Calculated properties

Task: estimate the r2SCAN meta-GGA result for SnIn₄Pt₆Nb₂Hf₄Sb (space group C2).
Answer: net magnetic moment 0.00 μB/atom

Q: What does HSE06 hybrid DFT give for K3AsO3 (space group P213)?
A: The calculated least direct gap is 4.90 eV and the calculated band gap with spin-orbit coupling is 4.90 eV.

Q: What does r2SCAN meta-GGA give for Fe2TcTl (space group Cmcm)?
A: The volume is 16.5 Å³/atom.

Task: estimate the r2SCAN meta-GGA result for ZnB₁₂C₂ (space group Imma).
Answer: shear modulus 189 GPa and Young's modulus 448 GPa

Task: estimate the r2SCAN meta-GGA result for Al₈Pd₄Ce (space group I4/mmm).
Answer: volume 16.4 Å³/atom

Task: estimate the r2SCAN meta-GGA result for α-lithium oxide.
Answer: electronic permittivity by r2SCAN 2.74
Measurements on it find an electronic permittivity of 2.68 (infrared reflectivity).

Q: What does HSEsol give for Zn₇Cd₄Mg₄GeSe₁₆ (space group P1)?
A: The volume is 24.9 Å³/atom.

Q: What does r2SCAN meta-GGA give for Au₂Os₂Hf₃ (space group R3)?
A: The formation energy is -0.50 eV/atom.

Task: estimate the HSE06 hybrid DFT result for CaKSF (space group Pnma).
Answer: calculated least direct gap 4.06 eV

Task: estimate the PBEsol against the same mixture relaxed again result for AlMn₃C (space group Pm3̄m) (compare: mixture).
Answer: energy in PBEsol above the mixture of its competing phases -57 meV per atom

Task: estimate the r2SCAN+rVV10 result for Zn₂Cu₂YSr₂Na (space group P6̄m2).
Answer: shear modulus 11 GPa and Young's modulus 28 GPa

Q: What does r2SCAN+U give for Ba₆Cm₂Mo₃O₁₈ (space group P1̄) (remark: the magnetic order is undecided)?
A: The largest atomic moment is 6.22 μB, the magnetisation is 0.36 T and the lead of parallel spins over the best other order is 0.0 meV per magnetic atom.